Calculated properties

L12 Ni₃Fe / optB88-vdW / density of electronic states g(E) within roughly 0.2 eV on either side of the Fermi level: 0.810 states/eV per atom / mean Fermi velocity ⟨v_F⟩: 2.693 10⁵ m/s / degree of spin polarisation around E_F: -62.33 % / largest local spin magnetic moment μ_spin: 2.833 μ_B [experiment: ordered moment = 2.97 μB (for Fe, neutron diffraction)]
trigonal Nb₃Co₂Cu in P-3m1, #164, -1% uniaxial strain parallel to [11-20] / r2SCAN meta-GGA (remark: without LO-TO splitting) / highest-frequency Γ mode without LO–TO splitting: 255 cm-1
hexagonal Ca₃GaAsO₃ in P6₃/mmc, #194 / DD-RSH-CAM / calculated E_g (direct): 1.886 eV
cubic BaSrOsH₆ in F-43m, #216 / RPA@r2SCAN / alloy formation enthalpy from the Fm-3m parent compounds Ba₂OsH₆ and Sr₂OsH₆: 13.04 meV/atom
PtSSe in C2/m / DD-r2SCANH / calculated band gap: 1.2 eV
hexagonal CeHI₂ in P6₃/mmc, #194 / rVV10 / formation energy: -1.5 eV atom⁻¹
CsAlSi in P-6m2 / GGA-PBEsol / arithmetic mean of the Voigt and Reuss shear moduli: 21.29 GPa / aggregate Young's modulus Y (VRH): 52.39 GPa / single-crystal elastic constant C11: 91.92 GPa / single-crystal elastic constant C12: 31.03 GPa / single-crystal elastic constant C13: 4.60 GPa / single-crystal elastic constant C33: 50.09 GPa
monoclinic Ca₃Hf₂ZrSb₆ in Cm, #8 / PET-MAD-S 1.6 (machine-learned potential) / mean atomic volume: 28 Å^3/atom
Ga2AlNP2 in P3m1, +1% biaxial strain in the (0001) plane / PBEsol+D3 / mean atomic volume: 17 Å^3/atom
tetragonal AsGaO₂S in P4mm, #99 / GGA-PBEsol / electron effective mass: 0.26 m_0
tetragonal Ta₇Pt in I4/mmm, #139, uniaxially strained by -1.5% along [100], zero transverse strain / HSE06 hybrid DFT / lowest optical phonon frequency at Γ (imaginary shown as negative): 100.3 cm-1
TaPd6Sn in P4/mmm / GGA-PBEsol (remark: without LO-TO splitting) / highest-frequency Γ mode without LO–TO splitting: 216 cm-1